Q: What does r2SCAN meta-GGA give for VSi4C4Sn (space group P3m1)?
A: The magnetic moment is 0.3 μ_B/atom.

Task: estimate the DFT (PBEsol) result for monoclinic In₆GaAlP₈ (space group Pm, #6).
Answer: orientationally averaged effective hole mass (harmonic average) 0.193 mₑ

Task: estimate the DFT (PBEsol) result for dhcp palladium.
Answer: volume per atom 15 Å3/atom
When Pd (Fm-3m) is measured, the volume is 14.71 Å³/atom (diffraction).

Q: What does GLLB-SC give for W2Mo2S3Se5 (space group P3m1) (-1.6% biaxial strain in the (0001) plane)?
A: The calculated min. direct gap is 1.397 eV.

Task: estimate the DFT-LDA result for a freestanding sheet of In₃GaTe₂Se₂ (ΔL/L0 = +2% along the in-plane direction orthogonal to a shortest lattice vector, other dimensions clamped) (remark: doubtful).
Answer: electron affinity 4.6 eV

Task: estimate the WC result for cubic Pt₂MnGa (space group Fm-3m, #225).
Answer: enthalpy of formation -0.4 eV atom⁻¹

Q: What does DFT (PBE) give for orthorhombic GaAl₄P₃As₂ (space group Imm2, #44)?
A: The longest P–neighbour distance in the first coordination sphere is 2.403 Å.

Q: What does DFT (PBE) give for rhombohedral sodium yttrium tetrafluoride (NaYF₄) (space group R-3m, #166)?
A: The bulk modulus is 50 GPa.

Task: estimate the DFT (PBEsol) result for InAlN2 (space group P3m1) (on the lattice of GaAlN2).
Answer: minimum optical phonon frequency ω_min at the Γ point (imaginary modes negative) 113.3 cm^-1, direction-averaged optical dielectric constant 5.623 and polarization-averaged long-wavelength refractive index 2.371

Q: What does GFN1-xTB (tight binding) give for tetragonal In₄NPAs₂ (space group I-4, #82)?
A: The volume per atom is 24 Å3/atom.

Q: What does DFT-LDA give for tetragonal ordered ZnS₀.₈Se₀.₂ (space group I-4m2, #119) ((001) biaxial strain, ε = +2.4%)?
A: The conduction-band effective mass is 0.13 mₑ.

Q: What does PET-OMat-S (machine-learned potential) give for orthorhombic Hg₂CdSeTe₂ (space group Imm2, #44)?
A: The bulk modulus is 36 GPa.